Calculated properties

Within DFT-r2SCAN, Y3ZnGa2 [P-3m1] is found to have a lattice constant a of 5.039 Å, a lattice constant c of 12.34 Å, a density of 5.770 g/cm³, a mean distance to the nearest neighbour of 3.060 Å and a shortest distance between two atoms of 3.027 Å. In experiments on Fe2Ge3 (P-4c2), a = 5.585, c = 8.94 Å. Within DFT-r2SCAN, tetragonal Fe$_2$Ge$_3$ [P$\bar{4}$c2] is found to have a lattice constant a of 5.486 Å and a lattice constant c of 8.886 Å. The Ge$_{P}$ defect (site 2 of 3) in tetragonal Ga$_4$BP$_5$ [I$\bar{4}$m2] (1 out of 25) was studied in DFT-r2SCAN, where its lattice constant a equals 3.706 Å, its lattice constant c equals 26.90 Å, its mean distance from the doped site to its 4 nearest neighbours equals 2.300 Å and its change in volume per atom equals 0.429 %. Within DFT-r2SCAN, monoclinic Hf$_2$IrSi$_2$ [C2/m] is found to have a lattice constant a of 8.808 Å, a lattice constant b of 8.806 Å and a lattice constant c of 4.164 Å. The Ru$_{In}$ defect (next to 4 P) in monoclinic In$_3$Al$_3$P$_5$Sb [Pm] (1 out of 6) was studied in DFT-r2SCAN, where its lattice constant a equals 5.767 Å, its lattice constant b equals 4.013 Å, its lattice constant c equals 12.18 Å, its mean distance from the doped site to its 4 nearest neighbours equals 2.311 Å and its change in volume per atom equals -2.916 %. Within DFT-HSE06, the Pb$_{Si}$ defect in HP-clinoenstatite magnesium metasilicate (12.5% Pb doping) is found to have a lattice constant a of 9.596 Å, a lattice constant b of 8.947 Å, a lattice constant c of 5.101 Å, a mean distance from the doped site to its 4 nearest neighbours of 2.026 Å and a change in volume per atom of 4.518 %. Within DFT-r2SCAN, the Pb$_{In}$ defect (site 2 of 2) in tetragonal Ti$_{12}$AgIn$_3$ [P4/mmm] (1 out of 6) is found to have a lattice constant a of 4.141 Å, a lattice constant c of 16.55 Å, a mean distance from the doped site to its 12 nearest neighbours of 2.950 Å and a change in volume per atom of 0.332 %. Within DFT-r2SCAN, Cs2NbCl4I2 [I4/mmm] is found to have a lattice constant a of 7.870 Å, a lattice constant c of 10.43 Å, a density of 3.880 g/cm³, a mean distance to the nearest neighbour of 2.820 Å and a shortest distance between two atoms of 2.417 Å. The Al$_{B}$ defect in perovskite-type LaRh$_3$B (12.5% Al doping) was studied in DFT-r2SCAN, where its lattice constant a equals 4.298 Å, its mean distance from the doped site to its 6 nearest neighbours equals 2.316 Å and its change in volume per atom equals 2.711 %. Experiment gives Mo3Pt (Pm-3n) a = 4.989 Å (A15). Cr3Si-type Mo$_3$Pt was studied in DFT-r2SCAN, where its lattice constant a equals 4.990 Å. A film, in (11$\bar{2}$0) orientation, of Ho$_2$CF$_2$ (≈7-Å-thick layer) was studied in DFT-PBEsol, where its lattice constant a equals 6.248 Å, its lattice constant b equals 6.379 Å, its mean distance to the nearest neighbour equals 2.247 Å and its height between the outermost atoms equals 5.533 Å. Within DFT-r2SCAN, the Li$_{Cd}$ defect (next to 4 Se) in monoclinic MgCd$_4$S$_3$Se$_2$ [Cm] (1 out of 12) is found to have a lattice constant a of 7.192 Å, a lattice constant b of 4.154 Å, a lattice constant c of 17.39 Å, a mean distance from the doped site to its 4 nearest neighbours of 2.500 Å and a change in volume per atom of -1.689 %. Ni substituting for Zn in Y4ZnSe3 [Pm-3m] (1 in 4) was studied in DFT-r2SCAN, where its lattice constant a equals 5.777 Å, its mean distance from the doped site to its 6 nearest neighbours equals 2.796 Å and its change in volume per atom equals -0.764 %. The Bi$_{Se}$ defect (site 2 of 3) in triclinic HfSnSSe$_3$ [P1] (1 out of 18) was studied in rVV10, where its lattice constant a equals 6.676 Å, its lattice constant b equals 7.256 Å, its lattice constant c equals 7.202 Å and its change in volume per atom equals 2.336 %. tetragonal SrAuZn$_2$Sn [I4mm] was studied in DFT-r2SCAN, where its lattice constant a equals 4.481 Å and its lattice constant c equals 11.28 Å. Measurements on BeSe (F-43m) find a = 5.11 Å (zincblende). zinc-blende BeSe [F-43m] was studied in DFT-r2SCAN, where its lattice constant a equals 5.163 Å. Within DFT-r2SCAN, TaNb5P6 [C2] is found to have a lattice constant a of 4.720 Å, a lattice constant b of 11.45 Å and a lattice constant c of 7.458 Å. The Mo$_{Si}$ defect in orthorhombic MgCu$_2$SiS$_4$ [Pmn2$_1$] (1 out of 4) was studied in DFT-HSE06, where its lattice constant a equals 7.619 Å, its lattice constant b equals 6.497 Å, its lattice constant c equals 6.227 Å, its mean distance from the doped site to its 4 nearest neighbours equals 2.295 Å and its change in volume per atom equals 1.536 %. Within DFT-r2SCAN, orthorhombic CaNbBi$_2$O$_8$ [Cmmm] is found to have a lattice constant a of 6.919 Å, a lattice constant b of 7.103 Å, a lattice constant c of 6.763 Å, a density of 6.783 g/cm³, a mean distance to the nearest neighbour of 2.067 Å and a shortest distance between two atoms of 1.962 Å. cubic AuAgSb [F$\bar{4}$3m] was studied in DFT-r2SCAN, where its lattice constant a equals 6.485 Å, its density equals 10.39 g/cm³, its mean distance to the nearest neighbour equals 2.808 Å and its shortest distance between two atoms equals 2.808 Å. Within DFT-r2SCAN, Li substituting for Sn in Cu2ZnSnSe4 [I-42m] (1 in 4) is found to have a lattice constant a of 5.634 Å, a lattice constant c of 11.46 Å, a mean distance from the doped site to its 4 nearest neighbours of 2.470 Å and a change in volume per atom of -1.653 %. Within DFT-r2SCAN, the Cu$_{Ag}$ defect in rhombohedral La$_3$Ag$_2$Al$_7$ [R$\bar{3}$m] (1 out of 8) is found to have a lattice constant a of 5.693 Å, a lattice constant c of 26.95 Å, a mean distance from the doped site to its 6 nearest neighbours of 2.663 Å and a change in volume per atom of -0.631 %. The Li$_{Zn}$ defect (site 2 of 5) in orthorhombic CaYZn$_{10}$ [Pmmm] (1 out of 20) was studied in DFT-r2SCAN, where its lattice constant a equals 4.168 Å, its lattice constant b equals 5.252 Å, its lattice constant c equals 9.269 Å, its mean distance from the doped site to its 8 nearest neighbours equals 2.655 Å and its change in volume per atom equals 0.333 %. Within DFT-r2SCAN, tetragonal PdAg$_4$Zn$_5$ [P4/mmm] is found to have a lattice constant a of 3.123 Å, a lattice constant c of 15.57 Å, a density of 9.457 g/cm³, a mean distance to the nearest neighbour of 2.690 Å and a shortest distance between two atoms of 2.628 Å. Within DFT-HSE06, the Cd$_{Mg}$ defect in beta-NaFeO2-type magnesium silicon nitride (1 out of 8) is found to have a lattice constant a of 5.281 Å, a lattice constant b of 6.478 Å, a lattice constant c of 5.018 Å, a mean distance from the doped site to its 4 nearest neighbours of 2.214 Å and a change in volume per atom of 1.504 %. Within DFT-r2SCAN, AgZn7Ga4 [P-3m1] is found to have a lattice constant a of 2.835 Å and a lattice constant c of 26.88 Å. monoclinic Y$_6$TaNbO$_{14}$ [C2/m] was studied in DFT-HSE06, where its lattice constant a equals 10.46 Å, its lattice constant b equals 7.390 Å and its lattice constant c equals 7.450 Å. Within DFT-r2SCAN, monoclinic Li$_3$BiO$_4$ [P2/c] is found to have a lattice constant a of 5.186 Å, a lattice constant b of 6.269 Å, a lattice constant c of 5.277 Å and a β of the conventional cell of 107.8 °. Within DFT-r2SCAN, the Ta$_{Cr}$ defect in monoclinic CrAuSe$_4$ [P2/m] (1 out of 4) is found to have a lattice constant a of 5.205 Å, a lattice constant b of 3.700 Å, a lattice constant c of 7.221 Å, a mean distance from the doped site to its 6 nearest neighbours of 2.581 Å and a change in volume per atom of 2.230 %. Within DFT-PBEsol, the Ca$_{Pb}$ defect in orthorhombic UPbO$_4$ [Pbcm] (1 out of 4) is found to have a lattice constant a of 5.473 Å, a lattice constant b of 7.897 Å, a lattice constant c of 8.124 Å, a mean distance from the doped site to its 3 nearest neighbours of 2.410 Å and a change in volume per atom of -2.825 %. In substituting for Al in ScW2Al4 [I4/mmm] (1 in 16) was studied in DFT-r2SCAN, where its lattice constant a equals 6.636 Å, its lattice constant c equals 5.309 Å, its mean distance from the doped site to its 9 nearest neighbours equals 2.814 Å and its change in volume per atom equals 1.335 %. Within DFT-r2SCAN, Si substituting for As (site 1 of 3) in In5Ga3As3Sb5 [Cm] (1 in 6) is found to have a lattice constant a of 29.06 Å, a lattice constant b of 4.359 Å, a lattice constant c of 7.643 Å, a mean distance from the doped site to its 4 nearest neighbours of 2.486 Å and a change in volume per atom of -0.594 %.